Simulation summary

crystal & space group & case & theory & remark & result & experimental value \\
\hline
GeSi5 & Imm2, No. 44 & +1% uniaxial strain along [001] & Tersoff (force field) & - & strain-induced change in total energy 0.616 meV/atom; σ (uniaxial, tension positive) 0.969 GPa & - \\
SrRuTeO6 & P312, No. 149 & at 5 GPa & MACE-MPA-0 (machine-learned potential) & - & frequency of the lowest Γ-point optical mode (negative values denote imaginary frequencies) 128.9 cm^-1 & - \\
HfMnCuRh & F-43m, No. 216 & on the lattice of HfMnIrRh & PBEsol & - & frequency of the lowest Γ-point optical mode (negative values denote imaginary frequencies) 111.6 cm^-1 & - \\
SrPb5S6 & C2/m, No. 12 & at 1.5 GPa & HSE06 & - & volume 26 Å3/atom & - \\
ScYPt2 & P4/mmm, No. 123 & - & OFR2 & - & electronic density of states near the Fermi level (within about 0.2 eV) 0.575 states/eV per atom; mean carrier speed at the Fermi energy 6.614 10⁵ m/s & - \\
Hf3TiO8 & Immm, No. 71 & - & r2SCAN & doubtful: two programs disagree under PBEsol & static k value 54 & - \\
Be2SSe & P-4m2 & +2% biaxial strain in the (100) plane, other dimensions held & AM05 & - & calculated lowest direct bandgap 2.706 eV & - \\
3C-AlN & - & - & TASK & - & calculated lowest direct bandgap 5.917 eV & AlN (F-43m): smallest direct gap 5.93 eV (film, spectroscopic ellipsometry) \\
Hg3ZnSe4 & Amm2, No. 38 & at 2 GPa & PBEsol & - & volume 26 Å3/atom & - \\
W3MoC2Si2 & P3m1 & - & PBEsol & - & ρ 11.93 g cm⁻³; mean nearest-neighbour distance 2.245 Å; lattice parameter a 3.087 Å; length of lattice vector c 12.27 Å; mean bond length between the Mo site and its 3 nearest neighbours 2.121 Å & - \\
Cu8Ag & I4/mmm, No. 139 & - & PET-OMat-S (machine-learned potential) & without LO-TO splitting & highest phonon wavenumber at q = 0 (without LO–TO splitting) 220 cm^-1 & - \\
LaIrRh & Imma, No. 74 & - & r2SCAN+rVV10 & - & calculated band gap 0.0 eV & - \\
stannite Cu2ZnGeS4 & I-42m, No. 121 & -1% biaxial strain in the (001) plane & PBEsol & - & calculated lowest direct bandgap 0.434 eV & unstrained Cu2ZnGeS4 (stannite, I-42m): band gap 2.25 eV (300 K, direct) \\
K2HgSe2 & I4/mmm & - & r2SCAN & - & frequency of the lowest Γ-point optical mode (negative values denote imaginary frequencies) 10.71 cm^-1 & - \\
stannite Ag2CdSnSe4 & - & - & PBEsol & - & frequency of the lowest Γ-point optical mode (negative values denote imaginary frequencies) 27.58 cm^-1 & - \\
Cs3TaS2Se2 & Fmm2, No. 42 & +2% biaxial strain in the (001) plane & MACE-MPA-0 (machine-learned potential) & without LO-TO splitting & highest phonon wavenumber at q = 0 (without LO–TO splitting) 402 cm^-1 & - \\
CdAl4As4S & R3m & -0.75% biaxial strain in the (0001) plane & r2SCAN0 & - & calculated band gap 3.2 eV & - \\
Ru2ZnAl3 & Cmmm, No. 65 & on the lattice of Ru2AuAl3 & PBEsol+DMFT & - & maximum long-time d-shell magnetic moment in the paramagnetic phase 0.089 μ_B; highest instantaneous on-site magnetic moment of the d electrons 1.375 μ_B; quasiparticle mass enhancement factor m*/m_b 1.110 & - \\
NbPd3 & P6_3/mmc, No. 194 & - & HSE06 & doubtful: it includes the strain energy of another functional's geometry & heat of formation -0.5 eV per atom & - \\
HfPdAgSn & F-43m & - & PET-OMat-S (machine-learned potential) & - & heat of formation -0.3 eV per atom & - \\
Hf2TiS5Se & Cm & - & HSE06+D3(BJ) & - & heat of formation -1.7 eV per atom & - \\
SrPbF6 & R-3, No. 148 & - & PBEsol & - & bulk modulus K 44 GPa & - \\
YZnSi & I4_1md, No. 109 & - & rVV10 & - & volume 20 Å3/atom & - \\
ScIn3BN5 & R3m, No. 160 & - & HSE06 & without LO-TO splitting & highest phonon wavenumber at q = 0 (without LO–TO splitting) 1195 cm^-1 & - \\